Compound & Space group & Case & Functional & Atomic volume [A^3/atom] & measured \\
\hline
tetragonal CuAg2SbTe4 & I-42m, tetragonal & +2% [100] uniaxial strain & hybrid DFT (HSE06) & 32 & - \\
FrInTe2 & P63/mmc & - & DFT (PBEsol) & 37 & - \\
monoclinic KO3Cl & P21/m & - & hybrid DFT (HSE06) & 18 & volume 17.05 Å³/atom (diffraction) \\
tetragonal ZnIr2V & P4/mmm, tetragonal & - & OFR2 & 14 & - \\